Simulation summary

r2SCAN gives a (0001)-oriented surface of hexagonal Co3Ta in P6_3/mmc a surface energy of 2.66 J/m².
r2SCAN gives TiTaAl2 in P4/mmm a density of 7.25 g/cm³, an energy above competing phases of 32 meV/atom, a cohesive energy of 5.32 eV/atom and a states at Fermi level of 0.53 per eV per atom.
r2SCAN+U gives LiMnFeO4 in P4122 a shear modulus of 74 GPa and a Young's modulus of 188 GPa.
r2SCAN gives cubic CuFeTiSb in F-43m a largest atomic moment of 1.89 μB, a magnetisation of 0.00 T and a size of the spin polarisation at Fermi level of 0.00 %.
HSE06 predicts that trigonal AlIn7As8 in P3m1 has a calculated band gap with spin-orbit coupling of 0.61 eV.
r2SCAN gives a (0001)-oriented surface of rhombohedral Ti6Au3N4 in R3m (remark: on the second side of (0001), next to Au) a barrier to splitting gaseous H2O in r2SCAN of 1.61 eV, a barrier to splitting adsorbed H2O in r2SCAN of 1.87 eV and a transition-state energy for splitting H2O in r2SCAN of 1.61 eV.
PBEsol gives Cu2MnAl Heusler alloy in Fm-3m a net moment of 0.85 μB per atom. In the lab, it shows a saturation moment per atom of 0.95 μB (moment per Mn).
r2SCAN predicts that a (100)-oriented surface of triclinic HgMg23N16 in P1 has a surface energy of 1.42 J/m².
r2SCAN+U predicts that triclinic Ni12Zn7GdO31N in P1 has a volume of 10.0 Å³ per atom.
r2SCAN predicts that a (10-1)-oriented surface of monoclinic NbTi2C2 in C2/c has a surface energy of 2.02 J/m².
G0W0 from r2SCAN predicts that Ni7MnO8 in Fm-3m (start: r²SCAN) has a band gap by G0W0 from r2SCAN of 2.48 eV, a splitting of the conduction edge between the spins by G0W0 from r2SCAN of 0.00 eV and a splitting of the valence edge between the spins by G0W0 from r2SCAN of 0.74 eV.
r2SCAN+rVV10 gives rhombohedral Sn4Se3S5 in R3m a density of 4.93 g/cm³, an energy above competing phases of 8 meV/atom and a cohesive energy of 3.60 eV/atom.